Simulation summary

Formula	Symmetry	experiment	Method	Result
Zr2Co12B7	P-6	-	r2SCAN	E_f -0.30 eV per atom
AcVO4	#141	-	r2SCAN	energy separation between the two highest valence bands 0.00 eV
Ca2NiPd3Sb4	#115	-	r2SCAN	number of electrons in occupied 5p states per Sb atom 3.7; DOS-weighted average of E − E_F over occupied Sb 5p states -3.51 eV
SrAg8Ga4	I4/mmm	-	r2SCAN	ρλ product along the least favorable axis 19.4 ×10⁻¹⁶ Ω m²
Y6SnP2Te3	#12	-	r²SCAN+rVV10	DOS-weighted average of E − E_F over occupied P 3p states -3.32 eV; number of electrons in occupied 5s states per Te atom 1.6; DOS-weighted average of E − E_F over occupied Te 5s states -12.33 eV; number of electrons in occupied 5p states per Te atom 4.6; DOS-weighted average of E − E_F over occupied Te 5p states -3.96 eV
Cs2AgLuCl6	Fm-3m	-	r²SCAN+rVV10 shifted to the HSE06 gap	n_∞ 1.76; optical dielectric constant 3.08; 589 nm refractive index 1.78; V-number 43; energy at which direct absorption first reaches 1 per micrometre 5.82 eV; calculated optical absorption onset relative to E_g 0.58 eV
Ca2MnIrO6	#14	-	r²SCAN+U	E_f -2.25 eV per atom
Ba2ZnWO6 (barium zinc tungstate)	#225	-	r2SCAN	energy separation between the two highest valence bands 0.00 eV
SrGa2Te4	#87	SrGa2Te4 (I4/mcm): band gap 0.93 eV (powder, 295 K, diffuse reflectance)	r²SCAN+rVV10	calculated E_gap 0.69 eV
Cs4SrCd3F12	#229	-	HSE06	calculated E_gap 6.03 eV
CaCo2Ga	#194	-	r2SCAN	CIE L* 74; a* 2; b* coordinate in CIELAB colour space -1; CIELAB chroma C* 3
Ni2ZrSi	#194	-	r2SCAN	d_NN(Ni–Si) 2.37 Å; d_NN(Ni–Zr) 2.67 Å
YScZn2Sn2	#194	-	r2SCAN	spectral position of the reflectivity minimum 410 nm; reflectance at the local minimum of the reflection spectrum 45 %
Cs2AgAlAs2	#72	-	r²SCAN+rVV10 shifted to the HSE06 gap	index of refraction along a at a wavelength of 589 nm 3.53; n (E ∥ b, λ = 589 nm) 3.02; refractive index n in the crystallographic c direction at λ = 589 nm 3.55
Cs2RbUF8	#119	-	r²SCAN+U	m_e* (DOS) 31 mₑ; effective density of states in the conduction band at 300 K 4.4e+21 per cm³; ΔE to next CB (same spin) 0.00 eV; separation between the spin-up and spin-down conduction band minima 0.71 eV; effective hole mass for density of states calculations 16 mₑ; valence-band effective DOS at 300 K 1.6e+21 per cm³
Ag3GaS3	P21/c	-	r2SCAN	energy separation between the two highest valence bands 0.20 eV